DFT results

1. In5Ge, (010) film, about 8 Å thick, with Ga for the outermost In: HSE06 calculated E<sub>g</sub> 0.00 eV
2. Pd<sub>3</sub>In<sub>7</sub> (No. 229), Hf<sub>In</sub> (7-fold site), on 1 of 28 sublattice sites: r2SCAN+D3(BJ) substitution energy E<sub>sub</sub> 0.58 eV
3. Eu<sub>2</sub>MgZnAl<sub>6</sub> (No. 21): HSE06 EuMgAl<sub>3</sub>–EuZnAl<sub>3</sub> mixing energy (I-4m2 endmembers as reference) 2.417 meV per atom, VRH Poisson's ratio 0.187, v<sub>L</sub> (polycrystal) 5.158 km s⁻¹, polycrystalline shear wave velocity 3.201 km s⁻¹, elastic-constant Debye temperature T<sub>D</sub> 375.2 K
4. CaRuCuSi<sub>2</sub> (No. 119), (100)-oriented surface, 8.0 Å slab: N12 (remark: doubtful: it includes the strain energy of another functional's geometry) surface energy 1.65 J/m²
5. Bi<sub>2</sub>SnO<sub>5</sub> (No. 36): PBEsol volume 15.5 Å3/atom
6. PdNiF<sub>6</sub> (No. 148): TASK largest single-site spin moment (m<sub>max</sub>) 1.777 μB
7. L12 Fe<sub>3</sub>Ga: LDA (VWN) calculated E<sub>g</sub> 0.00 eV
8. HfZr2Rh2NiAl3 (Amm2), (010) surface, 12.1 Å film: HSE06 (remark: doubtful: it includes the strain energy of another functional's geometry) surface energy 2.18 J/m²
9. Pt<sub>2</sub>Ni<sub>2</sub>Cu<sub>5</sub>Al (No. 5): r2SCAN volume 12.3 Å3/atom
10. LiBi4Nb3O14 (C2/c), neutral Bi vacancy (7-fold site), 44-atom cell: r2SCAN cell spin magnetic moment 1 μB, largest single-site spin moment (m<sub>max</sub>) 0.202 μB
11. CrB-type SrGe, (001)-oriented surface, 6.2 Å slab: PBEsol surface energy 0.77 J/m²
12. alpha-B (No. 166), (10-11)-oriented surface, 8.0 Å slab: LDA surface energy 2.69 J/m²
13. YbNiGa (No. 62), (001)-oriented surface, 14.7 Å slab: HSE06 calculated E<sub>g</sub> 0.00 eV
14. CdSnSe<sub>2</sub> (No. 2), neutral Va<sub>Sn</sub> (site 2 of 2), relative to the pure elements, supercell of 24 atoms: PBEsol formation enthalpy 0.74 eV
15. Ba<sub>2</sub>Ag<sub>4</sub>Sn<sub>3</sub>Ge (No. 38): optB88-vdW calculated E<sub>g</sub> 0.00 eV
16. ScAlO<sub>3</sub> perovskite (No. 62), Mo<sub>Al</sub>, on 1 of 8 sublattice sites: r2SCAN calculated E<sub>LUMO</sub> − E<sub>HOMO</sub> 1.764 eV
17. BaPb<sub>2</sub>C<sub>2</sub>O<sub>6</sub>F<sub>2</sub> (No. 166): r2SCAN+rVV10 lattice parameter a 5.149 Å, c 23.16 Å, crystal density 6.649 g/cc, mean nearest-neighbor separation 1.690 Å, average layer spacing d<sub>avg</sub> 7.719 Å [lab value: a = 5.186, c = 23.488 Å (293 K, diffraction)]
18. ScRuIn, slab model of the (10-10) surface, film thickness ~11 Å, plane indexed on the ordered lattice, Si replacing the outermost In atoms: r2SCAN density of states N(E) averaged over approximately E<sub>F</sub> ± 0.2 eV 0.629 states/eV per atom
19. Ga<sub>2</sub>V<sub>2</sub>O<sub>7</sub> (No. 12), (110)-oriented surface, 14.6 Å slab: PBEsol net magnetic moment μ 0.18 μB per atom
20. Co<sub>5</sub>Ga<sub>3</sub>Sn<sub>2</sub> (No. 11): BEEF-vdW density of states N(E) averaged over approximately E<sub>F</sub> ± 0.4 eV 1.069 states/eV per atom
21. TiRhCo<sub>2</sub> (No. 123): r2SCAN+rVV10 density of states N(E) averaged over approximately E<sub>F</sub> ± 0.4 eV 1.102 states/eV per atom
22. alpha-cristobalite GeO<sub>2</sub> (No. 92), (001)-oriented surface, 10.8 Å slab: PBEsol CBM depth below vacuum 5.94 eV
23. BaLaCuS3 (P21/m), (010) surface, 6.1 Å film: AM05 (remark: doubtful: it includes the strain energy of another functional's geometry) surface energy 0.80 J/m²
24. Ni<sub>4</sub>ZnAl (No. 12), (100)-oriented surface, 3.8 Å slab: PBEsol surface energy 2.55 J/m²
25. keatite (SiO2) (P43212): r2SCAN E<sub>form</sub> -3.01 eV/atom [lab value: SiO2 (alpha quartz, P3121): formation enthalpy = -910.7 kJ/mol, or -3.146 eV/atom (single crystal, 298.15 K)]
26. MgYCu (No. 189), Lu<sub>Y</sub>, x_Lu = 5.56%: PBEsol density of states N(E) averaged over approximately E<sub>F</sub> ± 0.4 eV 0.848 states/eV per atom
27. YRh<sub>2</sub>As<sub>2</sub> (No. 129), neutral Va<sub>Rh</sub> (5-fold site), 30-atom supercell: HSE06 density of states N(E) averaged over approximately E<sub>F</sub> ± 0.4 eV 0.381 states/eV per atom
28. Cu<sub>3</sub>Si<sub>2</sub> (No. 166): r2SCAN volume 12.2 Å3/atom
29. La<sub>2</sub>RhSn<sub>4</sub> (No. 38), (110)-oriented surface, 6.5 Å slab: HSE06 (remark: doubtful: the gap is so narrow that the bands may be crossed or inverted) calculated direct gap E<sub>g</sub>,dir 0.256 eV
30. TaN (No. 109): PBEsol calculated direct gap E<sub>g</sub>,dir 0.838 eV
31. TaVP<sub>2</sub>O<sub>10</sub> (No. 99): PBEsol low-frequency dielectric constant 14.0
32. MgZrTa<sub>2</sub>O<sub>8</sub> (No. 3), N<sub>O</sub> (site 2 of 4), on 1 of 16 sublattice sites: r2SCAN cell spin magnetic moment 1 μB